Calculated properties

At the revTPSS level, Be2LiGaSe4 (I-42m) shows a calculated Eg (direct) of 2.930 eV.

At the r2SCAN level, BeAg₂SiS₄ (I4̄, no. 82) shows a mean atomic volume of 19.1 Å3/atom.

According to GFN1-xTB (tight binding), the indium gallium aluminum arsenide InGaAlAs₃ (P3m1, no. 156) (-1.5% axial strain in the [0001] direction) has a strain energy per atom of 1.167 meV atom⁻¹ and a σ_uniaxial (tensile > 0) of -1.115 GPa.

At the PBEsol level, intermetallic BaCdGa₂Al (I4̄m2, no. 119) shows a density of states within about 0.2 eV of the Fermi energy of 0.301 states/eV per atom, a shear modulus (VRH average) of 37.64 GPa, a polycrystalline Young's modulus (Hill) of 91.90 GPa, a c11 of 95.57 GPa, a c12 of 25.54 GPa and a c13 of 40.14 GPa.

According to PBEsol, intermetallic AgZrZn₂ (Amm2, no. 38) has an incompressibility of 109 GPa.

According to r2SCAN, intermetallic VCu₃ (I4/mmm, no. 139) (keeping the VNi₃ lattice) has an unscreened plasma frequency along c of 2.504 eV, a product of resistivity and electron mean free path, averaged over directions of 12.70 10⁻¹⁶ Ω m², a basal-plane ρλ of 10.06 10⁻¹⁶ Ω m² and a (ρλ)_c of 26.76 10⁻¹⁶ Ω m².

At the r²SCAN+D3(BJ) level, tellurobismuthite (bismuth(III) telluride) (+3% uniaxial deformation along [112̄0], cell otherwise fixed) (remark: without LO-TO splitting) shows an ω_max(Γ) of 141 cm^-1. When unstrained Bi2Te3 (rhombohedral tetradymite-type, R-3m) is measured, the highest zone-centre phonon is 138.7 cm⁻¹ (single crystal, 15 K, polarized Raman).

According to HSEsol, CdSnS2 (C2/m) has a mean atomic volume of 21.7 Å3/atom.

At the HISS level, YFe₂GeSi (I4mm, no. 107) (+1.5% (001) biaxial strain) (remark: doubtful: the cell isn't fully relaxed) shows a mean atomic volume of 17.5 Å3/atom.

At the r2SCAN level, intermetallic SrCa₂LaNi (P4/mmm, no. 123) shows a length of lattice vector a of 5.850 Å, a cell length c of 5.329 Å, a crystal density of 3.328 g cm⁻³, an average nearest-neighbor distance of 3.027 Å, a shortest center-to-vertex distance in the Sr coordination polyhedron of 3.956 Å and a longest Sr bond length in the first coordination shell of 4.136 Å.

At the PBEsol level, β-diniobium nitride shows a mean atomic volume of 13.2 Å3/atom.

According to HSE06, beta-cristobalite SiO2 (I-42d) (+1% uniaxial strain along [100]) has a mean atomic volume of 15.7 Å3/atom. In the lab, unstrained SiO2 (P3221) shows a volume of 13.03 Å³/atom (diffraction).

At the HSE06 level, intermetallic Li₂Ga (Cmcm, no. 63) (-1% axial strain in the [010] direction) shows a mean atomic volume of 15.3 Å3/atom. As measured, unstrained Li2Ga (Cmcm) has a volume of 15.83 Å³/atom (diffraction).

At the r2SCAN level, BaAgI₅Br (P1, no. 1) (remark: without LO-TO splitting) shows an ω_max(Γ) of 161 cm^-1.

At the r2SCAN level, Cs2MgBrClI2 (Immm) shows a ΔEf of -1.94 eV atom⁻¹.

According to HSE06, Mg4AuIn (I422) has a calculated energy band gap of 0.00 eV.

At the HSEsol level, Ca4AuZn (P4/mmm) shows a density of states within about 0.2 eV of the Fermi energy of 0.691 states/eV per atom.

At the MACE-MPA-0 (machine-learned potential) level, In₂Ga₃P₃Te₃ (Pmm2, no. 25) shows a ΔEf of -0.34 eV atom⁻¹.

At the HSE06 level, the cadmium scandium sulfide CdSc₂S₄ (P4̄2m, no. 111) shows a calculated energy band gap of 3.35 eV. When CdSc2S4 (spinel, Fd-3m) is measured, the optical gap is 2.3 eV (optical absorption).

At the r2SCAN level, CdTiTeO₆ (P312, no. 149) (remark: doubtful) shows a hole effective mass mh* harmonically averaged over directions of 2.075 m_e.

According to r²SCAN+rVV10, TaRu2Al (I-4m2) has a mean atomic volume of 14.6 Å3/atom.

At the BEEF-vdW level, In₂PSb (I4̄2d, no. 122) shows a ΔEf of -0.14 eV atom⁻¹.

At the PBEsol level, In₃As₂N (I4̄m2, no. 119) shows a ΔEf of 0.02 eV atom⁻¹.

At the PET-OMAD-S (machine-learned potential) level, full-Heusler HfRu₂Sn shows a shear modulus (VRH average) of 120.6 GPa, a polycrystalline Young's modulus (Hill) of 302.6 GPa, a c11 of 368.1 GPa, a c12 of 124.0 GPa, a c44 of 119.7 GPa and a νH of 0.254.

According to SOGGA, Heusler MnPd₂In has a lowest zone-centre optic mode frequency (negative when imaginary) of 124.5 cm^-1.

At the PBEsol level, Ir4Ga3Si (P4/mmm) shows a ΔEf of -0.43 eV atom⁻¹.

According to SG4, WMoSi3C5 (R3m) has a mean atomic volume of 11.2 Å3/atom.

According to HSE12, the magnesium mercury sulfide MgHgS₂ (P3m1, no. 156) has a calculated Eg (direct) of 1.820 eV and a hole effective mass mh* harmonically averaged over directions of 0.413 m_e.

According to PBEsol, intermetallic NbRhPtAg (I4̄m2, no. 119) has a ΔEf of -0.36 eV atom⁻¹.

At the HLE17 level, the aluminum gallium nitride Al₄GaN₅ (R3̄m, no. 166) shows a calculated energy band gap of 3.78 eV.

At the PBEsol level, intermetallic Nb₃Co₂Cu (P3̄m1, no. 164) (+2% uniaxial deformation along [112̄0], cell otherwise fixed) shows a density of states within about 0.2 eV of the Fermi energy of 0.863 states/eV per atom, a strain energy per atom of 5.239 meV atom⁻¹ and a σ_uniaxial (tensile > 0) of 5.802 GPa.

At the rMS-RPBEl level, Ba₂TaS₂Se₂ (I4/mmm, no. 139) shows a mean atomic volume of 27.8 Å3/atom.